Task: estimate the MACE-MPA-0 (machine-learned potential) result for GaAlSb2 [R3m].
Answer: average volume per atom 29.9 A^3/atom

Experimentally, MgGa2O4 (alloy, Fd-3m) has a highest zone-centre phonon of 744 cm⁻¹ (Raman).
Q: What does PBEsol give for spinel MgGa$_{2}$O$_{4}$ (remark: without LO-TO splitting)?
A: The ω$_{max}$(Γ) is 679 cm^-1.

Task: estimate the PBE result for Li$_{2}$Pt$_{7}$Pd$_{7}$ [Cm, no. 8] (-1.6% (010) biaxial strain).
Answer: a 9.442 Å, unit cell dimension b 5.611 Å, lattice constant c 9.435 Å, density 14.95 g/cm^3, average nearest-neighbor distance 2.727 Å and minimum first-shell distance around Li 2.715 Å

Task: estimate the PBEsol result for La$_{2}$RuAlO$_{6}$ [P4/mmm, no. 123] (under an applied pressure of 4 GPa).
Answer: average volume per atom 11.2 A^3/atom